Calculations on Mn3Pt5 (P2/m) with HSE06 yield a calculated band gap of 0.00 eV.
With r2SCAN, we obtain for hexagonal PtAl (#194) a calculated band gap of 0.00 eV. Experiment gives PtAl (cubic chiral B20 (FeSi type), P213) a band gap of 0 eV (metallic, no gap).
Calculations on trigonal SrZrTeO6 (#149) (under 3 GPa) with PBEsol yield a calculated band gap of 2.75 eV.
Calculations on orthorhombic GaBPAs (#25) with evGW0@r²SCAN yield a calculated band gap of 0.99 eV.
With HSE06+D3(BJ), we obtain for triclinic C52H46O4 (#2) a calculated band gap of 2.61 eV.
Calculations on orthorhombic K2PdSe2 (#36) (in the K2PdS2 lattice) with HSE06 yield a calculated band gap of 2.15 eV.
Calculations on La3NbO7 (Pnma) (-2.4% biaxial strain in the (100) plane) with PBEsol yield a calculated band gap of 2.87 eV. When unstrained La3NbO7 (phase not stated) is measured, the band gap is 3.9 eV (powder).
Calculations on InSe (C2/m) (-0.5% biaxial strain in the (100) plane) with r²SCANh (remark: doubtful: the step to a band edge, which was taken from another method's bands, may not hold here) yield a calculated band gap of 2.05 eV. In the lab, unstrained InSe (hexagonal) shows a band gap of 1.32 eV (30 K).
Calculations on rhombohedral Mg2In3 (#166) (-1.5% biaxial strain parallel to (11-20)) with GAM yield a calculated band gap of 0.00 eV.
Calculations on orthorhombic Co3Ni5 (#25) with HSE06 yield a calculated band gap of 0.00 eV.
Calculations on hexagonal Ge3SiC4 (#187) with r²SCAN+rVV10 yield a calculated band gap of 1.69 eV.
With r2SCAN, we obtain for Ni2In-type MnFeGe (#194) (+3% [1-100] uniaxial strain) a calculated band gap of 0.00 eV.
With HSE06, we obtain for orthorhombic GeMgSe2 (#36) a calculated band gap of 0.61 eV.
Calculations on monoclinic Li2CdSiS2Se2 (#9) with HSE12 yield a calculated band gap of 3.40 eV.
Calculations on monoclinic TaNb3As2N2 (#8) (under 1.5 GPa) with LAK yield a calculated band gap of 0.00 eV.
With GW (G0W0 from r²SCAN), we obtain for PbZnTe2 (R3m) (-2% biaxial strain in the (0001) plane) a calculated band gap of 1.26 eV.